DFT results

HfNbAg [P4/nmm, No. 129]
functional: PET-OMat-S (machine-learned potential)
bulk modulus K: 124 GPa

V2Pd [Fd-3m]
functional: GAM
DOS within ~0.4 eV of EF: 1.073 states/eV per atom

HfMn8Al3 [P3m1, No. 156], neutral antisite hafnium on the aluminum sublattice (Hf_Al) (next to 3 Al, 1 Hf and 12 Mn), 36-atom supercell, elemental reference states
functional: r2SCAN+rVV10
remark: doubtful: it includes the strain energy of another functional's geometry
energy of formation: -0.60 eV

Hf2Zn [I4/mmm, No. 139]
functional: GGA-PBEsol
V/N: 19.0 Å³/atom

MgPtAu6 [C2/m, No. 12], neutral vacancy on the magnesium sublattice (V_Mg), 32-atom simulation cell
functional: r²SCAN
DOS within ~0.4 eV of EF: 0.321 states/eV per atom

Cd2P3I [C2/c, No. 15], (010) slab, 13.9 Å thick film
functional: BEEF-vdW
electron affinity (EA): 4.52 eV

Ni2As [Fm-3m, No. 225], (111) slab, 6.2 Å thick film
functional: BLYP
remark: doubtful: it includes the strain energy of another functional's geometry
surface formation energy: 0.37 J/m2

GaSnTe [R-3m, No. 166], two-dimensional structure, 1 monolayer
functional: HSE12
remark: doubtful
electron affinity (EA): 4.38 eV

Mg3LaY2Ir3 [Amm2, No. 38]
functional: PET-OMat-S (machine-learned potential)
Hill-averaged shear modulus GH: 38.56 GPa
Hill Young's modulus EH: 100.8 GPa
Poisson's ratio (Voigt–Reuss–Hill average): 0.307
longitudinal wave velocity of the polycrystalline aggregate: 4.074 km s⁻¹
aggregate shear-wave velocity VS: 2.149 km s⁻¹
Debye characteristic temperature from elastic data: 257.8 K

Y2Ge3 [Immm]
functional: r²SCAN
DOS within ~0.4 eV of EF: 0.326 states/eV per atom

Gd2CoAl4Ge2 [I4/mmm, No. 139], (100) slab, 4.1 Å thick film
functional: r²SCAN
remark: doubtful: it includes the strain energy of another functional's geometry
surface formation energy: 1.45 J/m2

MgLaYAg [P4mm, No. 99], (110) slab, 7.9 Å thick film
functional: GGA-PBEsol
E_vac − EF: 3.33 eV

BeHgS2 [R3m, No. 160], substitutional antimony impurity at the mercury site (Sb_Hg), 1 of 13 replaced
functional: HSE
computed widest band gap in the vicinity of the Fermi level: 1.819 eV
computed energy separation between the highest filled and lowest empty states: 0.000 eV

Y6PdBi2 [P-62m, No. 189], (10-10) slab, 7.2 Å thick film
functional: r²SCAN
DOS within ~0.2 eV of EF: 1.038 states/eV per atom

orthorhombic beryllium silicon nitride, substitutional copper impurity at the silicon site (Cu_Si), 1 of 8 replaced
functional: HSE
substitutional energy: 8.40 eV

LaY5Sb6 [C2/m, No. 12], (010) slab, 6.5 Å thick film
functional: r2SCAN+rVV10
DOS within ~0.2 eV of EF: 0.461 states/eV per atom

HfVO4 [C2/m, No. 12], (100) slab, 6.0 Å thick film
functional: GGA-PBEsol
electron affinity (EA): 4.46 eV

Ba8RhAu4 [R-3m, No. 166]
functional: GGA-PBEsol
DOS within ~0.4 eV of EF: 0.710 states/eV per atom

SrLaVO4 [Cmcm]
functional: WC
remark: doubtful: it includes the strain energy of another functional's geometry
formation enthalpy: -3.13 eV per atom

Ti5Cr3N8 [P4mm]
functional: MACE-MPA-0 (machine-learned potential)
formation enthalpy: -1.27 eV per atom

Co2FeGe [Pm-3m]
functional: HSE
magnetic moment: 1.50 μ_B/atom
observed: Co2FeGe (Fm-3m): saturation moment per atom 1.525 μB (polycrystal, magnetometry)

lanthanum monoxide, thin (110)-oriented layer, about 10 Å thick, with erbium in place of the outermost lanthanum
functional: r²SCAN
E_vac − EF: 2.73 eV

MgVO3 [Cmcm, No. 63], substitutional antimony impurity at the magnesium site (Sb_Mg), dopant: Sb, 12.5%
functional: HSE
remark: doubtful
computed widest band gap in the vicinity of the Fermi level: 1.399 eV

In2PSb [C2], (100) surface, 10.9 Å film
functional: GGA-PBEsol
ionization energy: 4.78 eV

PdAu2Sn2Sb2 [C2/m, No. 12]
functional: r2SCAN+SOC
remark: doubtful: it includes the strain energy of another functional's geometry
formation enthalpy: -0.22 eV per atom

Hg11BiTe12 [C2, No. 5]
functional: SCAN+rVV10
computed energy separation between the highest filled and lowest empty states: 0.000 eV

diindium trisulfide [Cmc2_1, No. 36], two-dimensional structure, 1 monolayer
functional: r2SCAN+D3(BJ)-ATM
electron affinity (EA): 4.74 eV

YScCu2O2Se2 [P4mm, No. 99], substitutional lead impurity at the yttrium site (Pb_Y), 1 of 4 replaced
functional: r²SCAN
substitutional energy: 5.90 eV

KSrNb2O6 [Cmmm, No. 65], substitutional nitrogen impurity at the oxygen site (N_O) (site 1 of 2), 1 of 18 replaced
functional: BEEF-vdW
remark: doubtful: it includes the strain energy of another functional's geometry
substitutional energy: 3.14 eV

Cs2TcBr6 [Fm-3m], (110) surface, 14.8 Å film
functional: r²SCAN
E_vac − EF: 5.54 eV

IrNi2CuAl4 [Pmm2, No. 25]
functional: HSE
formation enthalpy: -0.71 eV per atom

B3Si [Imma, No. 74], substitutional nickel impurity at the silicon site (Ni_Si) (site 1 of 2), 1 of 8 replaced
functional: GW (G0W0 from r2SCAN)
remark: doubtful
computed widest band gap in the vicinity of the Fermi level: 0.887 eV
computed energy separation between the highest filled and lowest empty states: 0.887 eV
observed: undoped B3Si (Imma): band gap 2.0 eV (diffuse reflectance)